DFT results

Compound, Symmetry, Case, Functional, Remark, Result, lab value
Lu4Ba3O9, "R32, no. 155", -, r2SCAN+D3(BJ), -, formation energy -3.53 eV per atom, -
PbSr4S5, "I4/mmm, no. 139", -, PET-MAD-S 1.6 (machine-learned potential), -, volume 27.5 Å³ per atom, -
Cu4Sc3Si2, "P-62m, no. 189", at the lattice parameters of Sc3Zn4Si2, PBEsol, -, resistivity at 300 K 27.3 μΩ cm, -
211 MAX phase vanadium aluminium carbide, -, uniaxial strain ε = -2% along [11-20], r²SCAN, -, calculated band gap 0.00 eV, "unstrained V2AlC (MAX phase, P63/mmc): band gap = 0 eV (a metal, no gap)"
Hf4Mo, R-3m, -, LAK, -, density of states within about 0.2 eV of the Fermi level 0.839 states/eV per atom, -
PbHgAg2Te4, "I-42m, no. 121", -, HSE06, -, formation energy -0.18 eV per atom, -
InRbCsBr5, "Pmmm, no. 47", -, optB88-vdW, doubtful: the cell and its end members may not have kept one structure, energy of mixing from Cs2InBr5 and Rb2InBr5 in the P4/mmm structure 0.325 meV/atom, -
Ag2BeSiS4, "I-4, no. 82", -, r2SCAN+SOC, -, formation energy -0.68 eV per atom, -
hexagonal germanium(IV) oxide, -, "(0001) biaxial strain, ε = -1.5%", PBEsol, -, volume 13.3 Å³ per atom, "unstrained GeO2 (P3121): volume = 13.54 Å³/atom (298 K, diffraction)"
VPdGeSi, Pmn21, on the lattice of HfPdGeSi, HISS, -, net magnetic moment 0.75 μB per atom, -
wurtzite-derived Mg2SbN3, -, uniaxial strain ε = -0.8% along [001], r²SCAN, without LO-TO splitting, highest zone-center phonon frequency 750 cm⁻¹, -
Ca4P2HI, "R-3m, no. 166", -, PBEsol, -, volume 24.6 Å³ per atom, -
SnHf2SSe5, "P3m1, no. 156", -, PET-OMAD-S+D3(BJ) (machine-learned potential), -, elastic constant C44 17.54 GPa; Poisson's ratio (Hill average) 0.237, -
CuKTe, "Cmcm, no. 63", -, r2SCAN+D3(BJ)-ATM, -, hole mass (harmonic mean over directions) 0.752 m_e, -
TiCu3, Pm-3m, -, MACE-MPA-0 (machine-learned potential), -, volume 13.3 Å³ per atom, -
LaCdAsO, P4/nmm, on the lattice of LaZnAsO, PBEsol, -, lowest optical phonon at the zone centre (negative if imaginary) 72.12 cm⁻¹, -